Crystal, Space group, Method, Remark, Calculated band gap [eV], experiment
BaHf(BO3)2, "R-3, No. 148", r²SCAN, -, 5.39, -
AgCdAsS3, "P4322, No. 95", HSE06, -, 2.10, AgCdAsS3 (C2/c): band gap = 2.2 eV (powder)
Cd3Sb2O6, "Pbam, No. 55", HSE06, -, 3.67, -
LuY2CuO6, "Cmme, No. 67", HSE06, -, 1.97, -
WRe4C3, "P-6m2, No. 187", r²SCAN, -, 0.00, -
CdAl4As2S4, "C222, No. 21", G0W0 with spin-orbit coupling, -, 3.05, -
HgInAsSe, "R3m, No. 160", r²SCAN+rVV10, -, 0.00, -
LiAlSiC2, "P21/c, No. 14", HSE06, -, 2.51, -
CaF2, "P-62m, No. 189", HSE06, -, 9.42, CaF2 (Fm-3m): band gap = 12.0 eV (298 K)
Rb12Zn17GeS24, "C2, No. 5", HSE06, -, 2.64, -
CoTcSi14N32, "P-1, No. 2", r²SCAN, -, 0.40, -
KTi3Mo10S26, Pm, r²SCAN, -, 0.09, -
Pm2SiO4Se, "Pbcm, No. 57", HSE06, 4f levels left out, 3.66, -
2H-WTe2, "P63/mmc, No. 194", HSE06, -, 1.33, "WTe2 (1T' monolayer, Pmn21): band gap = 0.06 eV (monolayer, film, ARPES)"
CaSnTe2, "P-3m1, No. 164", HSE06+D3, -, 1.37, -
As2Te3, "P21/c, No. 14", HSE06+D3, -, 0.60, band gap = 1.0 eV